DFT results

| formula | symmetry | method | volume [Å³ per atom] | experiment |
|---|---|---|---|---|
| Y2Pt2Ga3 | C2/m | DFT-r2SCAN | 19.0 | - |
| H2SO4 | C2/c | r2SCAN+rVV10 | 10.4 | volume 11.15 Å³/atom (diffraction) |
| AuNi₉Nb₂ | No. 123 | DFT-r2SCAN | 12.1 | - |
| CrGaIn₂O₆ | No. 146 | r2SCAN+U | 11.0 | - |
| BiPd₈As₂ | No. 2 | DFT-r2SCAN | 16.2 | - |
| Pu₃KRb₄O₁₂ | No. 229 | DFT-r2SCAN | 16.7 | - |
| TlHBr₂ | No. 140 | r2SCAN+rVV10 | 26.8 | - |
| TaWIr6 | P-6m2 | DFT-r2SCAN | 14.6 | - |
| IrGaCaO₆ | No. 163 | DFT-r2SCAN | 12.5 | - |
| V₂PuRb₃O₈ | No. 164 | DFT-r2SCAN | 18.0 | - |
| MAB phase manganese aluminum boride | - | DFT-r2SCAN | 9.6 | volume 9.35 Å³/atom (diffraction) |
| Tm3O4Cl | Cmcm | DFT-r2SCAN | 16.0 | - |
| Au₃Sb₂Te₂ | No. 2 | r2SCAN+rVV10 | 26.7 | - |
| MnCuS₂ | No. 122 | DFT-r2SCAN | 18.9 | - |
| Co₄FeMn₅ | No. 123 | DFT-r2SCAN | 11.9 | - |
| Ca(O₂)₂ (calcium superoxide) | No. 10 | r2SCAN+rVV10 | 13.3 | - |
| PdCu3Zn6 | P21/m | DFT-r2SCAN | 13.1 | - |
| UMn₂Sr₃O₉ | No. 164 | r2SCAN+U | 13.2 | - |
| Nb5Zn | Cmmm | DFT-r2SCAN | 17.4 | - |
| FeHfSi | No. 62 | DFT-r2SCAN | 14.9 | - |
| C₁₄H₁₅NO₄ | No. 2 | r2SCAN+rVV10 | 8.4 | - |
| GaCuIr | No. 187 | DFT-r2SCAN | 13.2 | - |
| CoCa₂BaF₈ | No. 10 | r2SCAN+U | 14.2 | - |
| TcFr₃O₃ | No. 11 | r2SCAN+rVV10 | 27.7 | - |